First-principles data

Q: What does GGA-PBEsol give for thallium chromium iron fluoride (Tl2CrFeF6) (space group I4/mmm, No. 139)?
A: The largest local spin magnetic moment μ_spin is 3.276 μ_B.

Task: estimate the HISS result for a Cu-for-Hg substitution in cadmium mercury sulfide (CdHg2S3) (space group Cmc2_1, No. 36) (1 in 12).
Answer: largest local spin magnetic moment μ_spin 0.504 μ_B

When Ca4IrO6 (R-3c) is measured, the ordered moment is 0.42 μB (for Ir, taking the moments' arrangement from a calculation, at 4 K, by neutron diffraction, on a powder).
Task: estimate the SOGGA result for Ca4IrO6 (space group R-3c).
Answer: largest local spin magnetic moment μ_spin 0.574 μ_B

Task: estimate the HSE result for the (11-20) surface of sodium dysprosium selenide (NaDySe2) (space group R-3m, No. 166) (4.1 Å film).
Answer: largest local spin magnetic moment μ_spin 4.945 μ_B

Task: estimate the HSE result for a (110)-oriented film of Rh-Ni-Cu-Ga compound RhNiCuGa (about 8 Å thick, with Mn for the outermost Cu).
Answer: largest local spin magnetic moment μ_spin 4.291 μ_B

Task: estimate the HISS result for manganese titanium selenide (Mn2TiSe4) (space group Cm, No. 8).
Answer: largest local spin magnetic moment μ_spin 4.603 μ_B

Task: estimate the TM result for La3Mn2Sb3O14 (space group R-3m, No. 166).
Answer: largest local spin magnetic moment μ_spin 4.463 μ_B

Q: What does rVV10 give for a sheet of CuSO4 (space group P21/m) (1 layer) (remark: not the ground state)?
A: The largest local spin magnetic moment μ_spin is 0.599 μ_B.

Q: What does GGA-PBEsol give for nickel lead fluoride (NiPbF6) (space group R-3, No. 148)?
A: The largest local spin magnetic moment μ_spin is 1.635 μ_B.

Q: What does r²SCAN give for a neutral vacancy on the Cd sublattice in cadmium oxide (CdO) (space group I4/m, No. 87) (24-atom cell) (remark: doubtful)?
A: The largest local spin magnetic moment μ_spin is 0.771 μ_B.

Task: estimate the HSE12 result for the (001) surface of VOF (space group P41212) (7.6 Å film).
Answer: largest local spin magnetic moment μ_spin 1.665 μ_B

Q: What does HSE give for hafnium molybdenum oxide (HfMoO4) (space group I4_1/amd, No. 141)?
A: The largest local spin magnetic moment μ_spin is 1.456 μ_B.